First-principles data

Crystal	Symmetry	Case	Theory	Result	experiment
Zr3SiS	Cmcm	-	r2SCAN meta-GGA	crystallographic density Dx 5.713 g/cm^3; nearest-neighbor distance averaged over all atoms 2.536 angstrom; length of lattice vector a 3.663 angstrom; b 11.74 angstrom; unit-cell parameter c 9.022 angstrom; average distance from the S site to its 6 nearest neighbors 2.524 angstrom	-
CuPdLaY	No. 216	-	SevenNet-0 (machine-learned potential)	mean atomic volume 23.1 Å3/atom	-
Nb3Ru	Fm-3m	-	HSE06 hybrid DFT	softest optical mode frequency at q = 0 (negative if unstable) 198.0 cm-1	-
HgCdS2	No. 5	(010) plane strained biaxially by +2.4%, remaining dimensions unchanged	HSE12	computed band-gap energy 1.95 eV	-
BaZnIn3	I-4m2	-	r2SCAN meta-GGA	ΔHf -0.43 eV per atom	-
Sn3S2Se2Te2	No. 156	-	r2SCAN+rVV10+SOC	ΔHf -0.33 eV per atom	-
C54 Al2Ru	-	uniaxial strain ∥ [010]: -1.5%	GW (G0W0 from HSE06)	computed band-gap energy 1.09 eV	unstrained Al2Ru (Fddd): band gap = 0.3 eV (polycrystal, 95% dense, Arrhenius fit of resistivity above 500 K)
SrLiNaSiO4	No. 82	-3% (001) biaxial strain	DFT (PBEsol)	static dielectric constant 9.5	-